formula; space group; system; measured; functional; remark; result
Ir4GeSi3; Pm; -; -; PBE; -; V/N 14.9 Å³ per atom
Hf₃Zr₂S₁₀; -; atomically thin sheet, +1.5% uniaxial strain along the shortest lattice vector; -; RPBE; -; ionization energy 6.39 eV
Pt₂Ru₂GeSi₃; Pm; +3% biaxial strain in (001), no Poisson relaxation; -; PBEsol; doubtful; near-Fermi-level density of states (DOS, window half-width ≈ 0.2 eV) 0.167 states/eV per atom
Ta₃Zr₂NbN₃; Cm; +1.5% biaxial strain in (001), no Poisson relaxation; -; PBEsol; -; "near-Fermi-level density of states (DOS, window half-width ≈ 0.2 eV) 0.339 states/eV per atom; strain energy per atom 10.83 meV atom⁻¹; average in-plane stress (tensile positive) 8.236 GPa"
WMoN₂; P3m1; ordering with P3m1 symmetry, 12% of pairs unlike; -; r2SCAN; -; "near-Fermi-level density of states (DOS, window half-width ≈ 0.4 eV) 0.369 states/eV per atom; E − E(P3m1 order, 6% unlike pairs) 21.23 meV atom⁻¹"
titanium(IV) oxide; Pnma; biaxially strained by +3% in the (001) plane; unstrained TiO2 (P42/mnm): volume = 10.38 Å³/atom (diffraction); GFN1-xTB (tight binding); doubtful: it relaxed to a cell whose proportions differ from the given one's by over 8%; V/N 14.9 Å³ per atom
cubic strontium molybdenum trioxide; Pm3̄m; pressure: 2 GPa; -; PBE; -; near-Fermi-level density of states (DOS, window half-width ≈ 0.2 eV) 0.346 states/eV per atom
MnZnO₂; P3m1; +1.6% axial strain along [11̄00] at fixed cross-section; -; PBEsol; not the ground state; net magnetic moment μ 1.24 μB per atom
BaSrTi2O6; P4mm; -0.8% uniaxial strain along [110]; -; PBEsol; doubtful; harmonic average of the effective mass of holes over crystal directions 1.167 m₀
bcc aluminium; -; -; -; LAK; -; "near-Fermi-level density of states (DOS, window half-width ≈ 0.2 eV) 0.385 states/eV per atom; total energy with respect to the face-centered cubic phase 114.7 meV atom⁻¹"
In₂GaAlS₅O; Cm; uniaxial strain ε = -3.6% along [010]; -; SevenNet-l3i5 (machine-learned potential); -; V/N 19.7 Å³ per atom
Cs₂CaV₄O₁₂; P4/mmm; -; -; PBE+U; doubtful; conduction-band effective mass 2.82 m₀
MgCd₃Zn₂S₆; P3m1; uniaxial strain ε = -0.75% along [11̄00]; -; PBE; -; "strain energy per atom 0.257 meV atom⁻¹; uniaxial stress σ (positive in tension) -0.418 GPa"
TiSeTe; -; sheet, on the lattice of HfSeTe; -; PBEsol; doubtful; WF 4.96 eV
PZT 60/40; R3m; biaxially strained by +1.2% in the (0001) plane; -; LDA; -; conduction-band effective mass 0.72 m₀
LiBiPCl; Pmn21; -; -; PET-MAD-S 1.6 (machine-learned potential); -; enthalpy of formation -0.91 eV atom⁻¹
19H-SiC; P3m1; -; SiC (8H, P63mc): band gap = 2.86 eV (indirect, exciton gap); HSE06; -; calculated band gap 2.87 eV
Ta₂NiP₂; P6₃/mmc; -; -; PBE; -; highest spin moment of any atom 0.000 Bohr magnetons
S; P3221; -; -; HSE06; -; calculated minimum direct band gap 3.186 eV
ZnIn₂PbO₆; P6̄m2; -; -; r2SCAN; -; near-Fermi-level density of states (DOS, window half-width ≈ 0.2 eV) 0.165 states/eV per atom
Nb2S2SeTe; P3m1; on the lattice of Mo2S2SeTe; -; LDA; -; near-Fermi-level density of states (DOS, window half-width ≈ 0.2 eV) 1.093 states/eV per atom
FeB-type TiSi; Pnma; +1.5% uniaxial strain along [001]; -; WC; -; near-Fermi-level density of states (DOS, window half-width ≈ 0.2 eV) 0.330 states/eV per atom
Ga₃Al₂P₅; I4̄m2; at the lattice parameters of Ga₃Al₂As₅; -; PBE; -; conduction-band effective mass 0.09 m₀
α-LiAlO2; R-3m; +0.75% biaxial strain in the (0001) plane; unstrained LiAlO2 (P41212): volume = 10.43 Å³/atom (345 K, diffraction); PBEsol+D3(BJ); -; V/N 8.1 Å³ per atom
La₂AuO₄; I4/mmm; -; -; PBEsol; -; "a-axis length 4.141 Å; lattice parameter c 12.26 Å; density ρ 8.508 g/cm^3; mean nearest-neighbor separation 2.255 Å"
lutetium sesquioxide; R3m; -; Lu2O3 (Ia-3): highest zone-centre phonon = 612 cm⁻¹ (Raman); PET-OMat-S+D3(BJ) (machine-learned potential); without LO-TO splitting; highest phonon wavenumber at q = 0 (without LO–TO splitting) 604 cm^-1
scandium(III) nitride; P6₃mc; at the lattice parameters of InN; -; PET-OMat-S (machine-learned potential); -; "arithmetic mean of the Voigt and Reuss shear moduli 51.81 GPa; Young's modulus (Voigt–Reuss–Hill average) 131.9 GPa; C11 181.8 GPa; C12 79.08 GPa; C13 63.69 GPa; C33 120.0 GPa"
InGaSe₂; P6̄m2; -; -; MACE-MPA-0+D3(BJ) (machine-learned potential); -; C44 11.46 GPa
Ti₆CP₅; P2/m; -; -; PBE; doubtful: it includes the strain energy of another functional's geometry; enthalpy of formation -1.06 eV atom⁻¹
Ga2PAs; P3m1; +3% biaxial strain in the (0001) plane; -; PET-OMAD-S (machine-learned potential); -; "strain energy per atom 18.74 meV atom⁻¹; average in-plane stress (tensile positive) 4.466 GPa"
W₄Hf₃Si₅; Cm; biaxially strained by +0.75% in the (001) plane; -; PBE; -; "a-axis length 10.72 Å; b lattice parameter 4.474 Å; lattice parameter c 8.481 Å; density ρ 11.53 g/cm^3; mean nearest-neighbor separation 2.544 Å; shortest bond length from Hf to its first coordination sphere 2.721 Å"
Ga₄SeS₃; P3m1; -; -; PET-OMat-S+D3(BJ) (machine-learned potential); -; V/N 22.2 Å³ per atom